First-principles data

triclinic ordered OsSbTe0.5S0.5 (P-1, triclinic), -3.6% uniaxial strain along [010] | HSEsol | calculated direct band gap: 1.334 eV
monoclinic Ta3Si4Ge2 (C2, monoclinic) | PET-OMAD-S (machine-learned potential) | volume: 14.8 Å^3/atom
orthorhombic RuNiCu5Al (Pmm2, orthorhombic), at 8 GPa | r2SCAN | distance from Al to its farthest first-shell neighbor: 2.587 Å | ΔV/V: -3.968 %
rhombohedral Cd2InSbO6 (R3, rhombohedral), +0.75% uniaxial strain along [0001] | sX-LDA | calculated direct band gap: 2.225 eV
cubic Fe2MnPd (Fm-3m, cubic) | rVV10 | formation energy: 0.23 eV per atom
tetragonal Mn2CoGe (P4/mmm, tetragonal), -1.5% biaxial strain in the (001) plane | HSE06 (remark: doubtful: it relaxed to a cell whose proportions differ from the given one's by over 8%) | net magnetic moment μ: 2.53 Bohr magnetons per atom [expt.: unstrained Mn2CoGe (F-43m): saturation moment per atom = 0.7475 μB (polycrystal, 5 K, SQUID)]
K2NaLaF6 (P4/mcc) | RS-DDH | calculated VBM–CBM gap: 9.54 eV
tetragonal ordered SrZn2Sn0.25Ge0.25Si1.5 (I-42m, tetragonal), at 7.5 GPa | PBEsol | calculated VBM–CBM gap: 0.00 eV
rhombohedral ordered Sr2PCl0.5I0.5 (R-3m, rhombohedral) | PBEsol | average electron effective mass: 0.43 m0
BaSrO2 (P-6m2), +2% uniaxial strain along [11-20], other dimensions held | PBEsol (remark: without LO-TO splitting) | highest Γ-point phonon frequency: 440 1/cm
tetragonal Fe5BPb2 (I4/mcm, tetragonal) | PET-OMat-S (machine-learned potential) (remark: without LO-TO splitting) | highest Γ-point phonon frequency: 506 1/cm
orthorhombic Eu3Pt4Al4 (Cmcm, orthorhombic) | PBE+U | a-axis lattice constant: 11.00 Å | b lattice parameter: 7.868 Å | c-axis length: 11.31 Å